DFT results

compound; space group; system; functional; remark; result; measured
tetragonal Pd4SiGe3; #107; uniaxial strain ε = -1.6% along [100]; PBE+rVV10L; -; "density of states within about 0.2 eV of the Fermi level 0.266 states/eV per atom; energy relative to the unstrained cell 2.475 meV/atom; uniaxial stress, positive in tension -3.243 GPa"; -
SnGe2Si; Cm; Cm order with 50% unlike pairs; PBE; -; volume 25.8 Å³ per atom; -
NiAs-type CuSn; P63/mmc; -; PET-OMat-S (machine-learned potential); -; bulk modulus 66 GPa; -
orthorhombic CoSb2; #58; uniaxial strain ε = +1% along [010]; PBEsol; -; volume 19.7 Å³ per atom; -
rhombohedral ScInN2; #166; +1.2% (0001) biaxial strain; PBEsol; without LO-TO splitting; top optical phonon 566 cm⁻¹; -
orthorhombic SrMgH4; #36; -; r2SCAN+D4; -; "mean electronic relative permittivity 3.783; long-wavelength refractive index (mean over directions) 1.945"; -
rock-salt BaO; #225; -; LDA; doubtful; static permittivity 58.7; static permittivity = 34 (rocksalt)
tetragonal NaMnVF6; #102; -; r2SCAN; -; net moment 0.78 μB per atom; -
MgCd2Se3; P21; +1% uniaxial strain along [010], other dimensions held; r2SCAN; -; mean electron mass 0.15 electron masses; -
Rb2Se5; P212121; on the lattice of Cs2Se5; PBE; -; "mean distance to the nearest neighbour 2.699 Å; mean distance from the Rb site to its first shell of neighbours 3.874 Å"; -
monoclinic W3MoSi8; #10; +1.5% (010) biaxial strain; r2SCAN; -; "lattice constant a 4.584 Å; lattice constant b 4.520 Å; lattice constant c 7.968 Å; density 8.773 g/cm³; mean distance to the nearest neighbour 2.607 Å; shortest distance from Mo to its first shell of neighbours 2.608 Å"; -
cubic ScN; -; uniaxial strain ε = +2% along [001]; PBE; -; volume 11.6 Å³ per atom; unstrained ScN (Fm-3m): volume = 11.46 Å³/atom (diffraction)
monoclinic Ni3Sn2Bi2; #8; -; PBEsol; -; "lattice constant a 12.43 Å; lattice constant b 4.108 Å; lattice constant c 5.376 Å; density 10.41 g/cm³; mean distance to the nearest neighbour 2.620 Å; β of the conventional cell 105.1 °"; -
tetragonal NbTa3; #123; in the unit cell of NbMo3; LDA (VWN); -; "density of states within about 0.2 eV of the Fermi level 1.187 states/eV per atom; mean Fermi velocity 5.894 10⁵ m/s"; -
Zn2As2O7; C2/m; +1% uniaxial strain along [010]; PBE; -; calculated smallest direct gap 2.110 eV; -
cubic Ba2TiPbO6; #225; -; PBEsol; -; energy of formation -2.49 eV per atom; -